First-principles data

[PET-OMat-S (machine-learned potential)] Sr₃SnTe₄ [Pmm2]: Voigt–Reuss–Hill shear modulus = 18.01 GPa, Young's modulus (Voigt–Reuss–Hill average) = 45.17 GPa, Poisson's ratio ν_H in the Hill approximation = 0.254, polycrystalline P-wave velocity = 3.310 km/s, transverse elastic wave velocity in the polycrystal = 1.900 km/s, Debye temperature from elastic wave velocities = 188.4 K
[MVS] AuBSe₂ [I-42d] (remark: doubtful): direction-averaged hole mass m_h (harmonic mean) = 0.605 mₑ
[r2SCAN] TeS2 [P41212]: median energy of optical excitations = 3.066 eV
[TASK] Mo2CoGe [F-43m]: D(E) averaged from about 0.2 eV below to about 0.2 eV above E_F = 0.666 states/eV per atom, Fermi velocity averaged over the Fermi surface = 3.585 10⁵ m/s, spin polarization around the Fermi energy = -11.53 %, largest local magnetic moment (spin contribution) = 1.634 Bohr magnetons
[r2SCAN] BaScTe₂F [P4/mmm]: mean atomic volume = 28 Å3/atom
[HSE06] LiCu₂TaSeS₃ [Cm]: lattice constant a = 7.854 Å, b = 8.000 Å, lattice constant c = 6.133 Å, crystal density = 4.226 g/cm³, average nearest-neighbor distance = 2.344 Å
[LDA] K₂TaRuO₆ [Fm-3m] (remark: not the ground state): net magnetization = 0.0 μ_B/atom
[HSE12s] WMoO₆, sheet, biaxial in-plane strain ε = -0.8%: electron band mass = 0.47 mₑ
[PBEsol] Ca2Pb4Se3S3 [P2/m]: direction-averaged hole mass m_h (harmonic mean) = 0.216 mₑ, Voigt–Reuss–Hill shear modulus = 31.52 GPa, Young's modulus (Voigt–Reuss–Hill average) = 79.71 GPa, Poisson's ratio ν_H in the Hill approximation = 0.265, polycrystalline P-wave velocity = 3.874 km/s
[WC] Y₂RePt₃Si₄ [P-4m2]: mean atomic volume = 17 Å3/atom
[HSE06] InGaAs₂ [P4/mmm]: D(E) averaged from about 0.4 eV below to about 0.4 eV above E_F = 0.459 states/eV per atom
[SCAN+rVV10] YAg₂Pb₂ [I4/mmm]: D(E) averaged from about 0.2 eV below to about 0.2 eV above E_F = 0.281 states/eV per atom
[r2SCAN] Hf₄NbC₄ [I4/m], (001) biaxial strain, ε = -2%: D(E) averaged from about 0.2 eV below to about 0.2 eV above E_F = 0.441 states/eV per atom, energy relative to the unstrained structure = 15.32 meV/atom, ⟨σ_∥⟩ (tension positive) = -9.239 GPa
[rMGGAC] Ba2SnOS3 [Immm]: electron band mass = 0.37 mₑ
[HSE06] Y₆In₂N [Fm-3m]: calculated energy gap = 0.0 eV
[SevenNet-l3i5 (machine-learned potential)] Co₄Pd₃Ni₃ [P3m1]: incompressibility = 195 GPa
[HSE06] CaLaSe₂ [P4/mmm]: lowest optical phonon frequency at Γ (imaginary shown as negative) = 80.71 1/cm
[r2SCAN] Ta₅NbS₈ [Pm]: mean atomic volume = 19 Å3/atom
[PBEsol] RhPt₅Ru₄ [P4/mmm]: mean atomic volume = 14 Å3/atom
[r2SCAN] MgSn3PbSe5 [Cm], +0.5% uniaxial strain along [001]: mean atomic volume = 27 Å3/atom
[HSE06] zinc molybdenum oxide [P2/c]: lattice constant a = 4.705 Å, b = 5.768 Å, lattice constant c = 4.870 Å, crystal density = 5.662 g/cm³, average nearest-neighbor distance = 1.841 Å, β (conventional cell) = 90.40 deg [expt.: a = 4.699, b = 5.749, c = 4.904 Å (powder X-ray diffraction, on the paper's own axes); ZnMoO4 (P-1): density = 4.34 g/cm³]
[vdW-DF] barium hexafluoroiridate(IV) [R-3m]: D(E) averaged from about 0.2 eV below to about 0.2 eV above E_F = 0.890 states/eV per atom, spin polarization around the Fermi energy = -98.15 %, largest local magnetic moment (spin contribution) = 0.662 Bohr magnetons
[HSE06] MgIrRuNiC [Pmmm]: D(E) averaged from about 0.2 eV below to about 0.2 eV above E_F = 0.613 states/eV per atom
[MACE-MPA-0 (machine-learned potential)] SnGeSeTe [R3m], (10-10) biaxial strain, ε = -2%: energy relative to the unstrained structure = 2.975 meV/atom, ⟨σ_∥⟩ (tension positive) = -0.845 GPa